Task: estimate the GW (G0W0 from HSE06) result for orthorhombic Ag1 Al1 S1 Te1 (I212121) (same cell size and shape as AgGaSTe).
Answer: theoretical energy gap 2.2 eV

Task: estimate the r²SCAN+rVV10 result for monoclinic Ca2 Si3 (C2/m).
Answer: theoretical energy gap 0.0 eV

Task: estimate the DFT-HSE06 result for B2 CoGa (+1% strain applied along the [001] axis).
Answer: theoretical energy gap 0.0 eV

Q: What does rev-vdW-DF2 give for GeSb2S2Te2 (R3m) (+2.4% shear strain between [11-20] and [0001])?
A: The theoretical energy gap is 0.0 eV.

Task: estimate the DFT-HSE06 result for orthorhombic C1 Si2 (Imm2).
Answer: theoretical energy gap 0.0 eV

Task: estimate the HISS+SOC result for tetragonal Al1 Nb1 Ti1 W1 (P4mm).
Answer: theoretical energy gap 0.0 eV

Task: estimate the rev-vdW-DF2 result for tetragonal Cd1 Pb1 Sb4 Sn2 (I-4) ((001) in-plane biaxial strain of +1.6%).
Answer: theoretical energy gap 0.0 eV

Q: What does GW (G0W0 from r²SCAN) give for monoclinic S6 Se1 Te1 Zn8 (Pm)?
A: The theoretical energy gap is 3.2 eV.

Q: What does DFT-HSE06 give for YTaAs (I4/mmm) (+1.5% biaxial strain in the (001) plane)?
A: The theoretical energy gap is 0.0 eV.

Task: estimate the DFT-HSE06 result for ScY2AlO6 (C2/m).
Answer: theoretical energy gap 5.9 eV

Q: What does RS-DDH give for Ca2CO4 (Pnma) (on the lattice of Ca2SiO4)?
A: The theoretical energy gap is 6.5 eV.

Task: estimate the DFT (LDA) result for orthorhombic Ga1 Ir1 O4 (Cmmm).
Answer: theoretical energy gap 0.0 eV

Q: What does DFT-HSE06 give for trigonal Pt1 Se6 Sn2 (P-31m) (+1.5% (0001) biaxial strain, out-of-plane dimension fixed)?
A: The theoretical energy gap is 1.5 eV.

Q: What does DFT-HSE06 give for tetragonal Cu6 Ta1 V1 Zn4 (I4/mmm) (applied [110]–[001] shear of +2.4%)?
A: The theoretical energy gap is 0.0 eV.

Q: What does DD-RSH-CAM+SOC give for monoclinic I2 O1 Th1 (Cm)?
A: The theoretical energy gap is 2.6 eV.

Task: estimate the HISS result for tetragonal Ga1 In1 Na2 S4 (I-4).
Answer: theoretical energy gap 3.9 eV

Task: estimate the revTPSS result for PtSi2 (Fm-3m) (on the lattice of NiSi2).
Answer: theoretical energy gap 0.0 eV

Task: estimate the HLE17 result for CsRbKSb (F-43m).
Answer: theoretical energy gap 1.7 eV

Task: estimate the PBEsol+DMFT result for tetragonal Co2 Fe1 N1 Pd1 (P4/mmm) (applied [110]–[001] shear of +3.38%).
Answer: theoretical energy gap 0.0 eV

Task: estimate the TPSS result for hexagonal yttrium dialuminide (P6/mmm) ((0001) in-plane biaxial strain of +2%).
Answer: theoretical energy gap 0.0 eV
When unstrained YAl2 (Fd-3m) is measured, the band gap is 0 eV (a metal, no gap).

Q: What does DFT-PBEsol give for tetragonal Ga2 N4 Sn1 Zn1 (I-4)?
A: The theoretical energy gap is 0.7 eV.

Task: estimate the DD-PBE0 result for trigonal Al1 In1 N2 (P3m1) ((11-20) in-plane biaxial strain of +1%).
Answer: theoretical energy gap 1.9 eV
Experiment gives Al0.5In0.5N (alloy, wurtzite, P63mc) an optical gap of 2.56 eV (film, sputtered on sapphire, degenerate n-type 10^20-10^21 cm-3, Burstein-Moss shifted).

Task: estimate the DFT (LDA) result for InGaB3Sb5 (Cm).
Answer: theoretical energy gap 0.0 eV

Task: estimate the HSE06+D3(BJ) result for 1T-hafnium disulfide (P-3m1) ((0001) in-plane biaxial strain of +1.5%).
Answer: theoretical energy gap 1.6 eV
In the lab, unstrained HfS2 (CdI2-type layered hexagonal, P-3m1) shows a band gap of 2.01 eV (single crystal, 300 K, optical absorption).

Q: What does WC give for tetragonal Ag1 Cr1 Hf1 (P4/nmm) (same cell size and shape as HfNbAg)?
A: The theoretical energy gap is 0.0 eV.

Task: estimate the DD-RSH-CAM result for solid hydrogen peroxide (HO).
Answer: theoretical energy gap 11.2 eV

Task: estimate the HSE06+D3(BJ) result for triclinic Ga3 I4 In1 Se4 (P1).
Answer: theoretical energy gap 2.0 eV

Q: What does HISS+SOC give for CdHgS2 (Pmn21)?
A: The theoretical energy gap is 1.6 eV.

Task: estimate the DFT-HSE06 result for monoclinic Cd1 Cu2 S1 Se3 Si1 (Cm) (uniaxially strained by +1.6% along [100], zero transverse strain).
Answer: theoretical energy gap 1.6 eV

Q: What does DFT-HSE06 give for orthorhombic B3 N2 P1 (Imm2)?
A: The theoretical energy gap is 1.7 eV.

Task: estimate the DFT-HSE06 result for orthorhombic Al1 As5 Ga2 In2 (Imm2) (same cell size and shape as In2Ga2AlP5).
Answer: theoretical energy gap 1.6 eV

Task: estimate the B1WC result for triclinic Hg1 Sc2 Se1 Te3 (P1).
Answer: theoretical energy gap 1.8 eV